DFT results

Q: What does LDA give for a (001)-oriented Li surface [Fm-3m, cubic] (19.4 Å thick film) (remark: doubtful: it includes the strain energy of another functional's geometry)?
A: The surface energy is 0.58 J/m².

Task: estimate the HSE result for a (11-20)-oriented InScO₃ surface [R3c, rhombohedral] (8.2 Å thick film).
Answer: calculated smallest direct gap 3.307 eV

Q: What does GGA-PBEsol give for In₂NP [R3m, rhombohedral] (remark: doubtful)?
A: The density of states within about 0.4 eV of the Fermi level is 0.110 states/eV per atom.

Q: What does r²SCAN give for ordered Ga₀.₅Al₀.₅Sb [C2/m, monoclinic]?
A: The lattice constant a is 7.549 Å, the lattice constant b is 3.282 Å and the lattice constant c is 7.587 Å.

In the lab, ZrS (P4/nmm) shows a volume of 19.88 Å³/atom (diffraction).
Q: What does PET-OMat-S (machine-learned potential) give for ZrS [P6₃/mmc, hexagonal]?
A: The volume is 17.7 Å³ per atom.

Task: estimate the r²SCAN result for a 2D sheet of CrPt₃Se₈ (remark: not the ground state).
Answer: largest spin moment on one atom 2.811 μB

Q: What does GGA-PBE give for Ti₄Cr₂CN [P-3m1, trigonal]?
A: The lattice constant a is 2.960 Å and the lattice constant c is 13.54 Å.

Q: What does PBE+D3(BJ) give for Sn₃S₂Se₄ [Cm, monoclinic]?
A: The volume is 24.5 Å³ per atom.

Task: estimate the GGA-PBE result for the Sb_Hg defect (next to 3 S and 1 Se) in ordered Cd₀.₅Hg₀.₅S₀.₇₅Se₀.₂₅ [R3m, rhombohedral] (on 1 of 8 sublattice sites).
Answer: substitution energy 1.06 eV

Task: estimate the GGA-PBE result for the Si_Al defect (site 2 of 2) in Ga₅Al₂PAs₆ [Cm, monoclinic] (on 1 of 6 sublattice sites).
Answer: lattice constant a 7.011 Å, lattice constant b 4.048 Å, lattice constant c 23.12 Å, mean distance from the doped site to its 4 nearest neighbours 2.431 Å and change in volume per atom 0.402 %

Q: What does LDA give for a (110)-oriented ordered Sn₀.₅Ge₀.₅ surface [F-43m, cubic] (10.8 Å film with H-terminated surfaces)?
A: The ionization energy is 4.24 eV.

Task: estimate the GGA-PBE result for IrO2 [P42/mnm].
Answer: density of states within about 0.2 eV of the Fermi level 0.503 states/eV per atom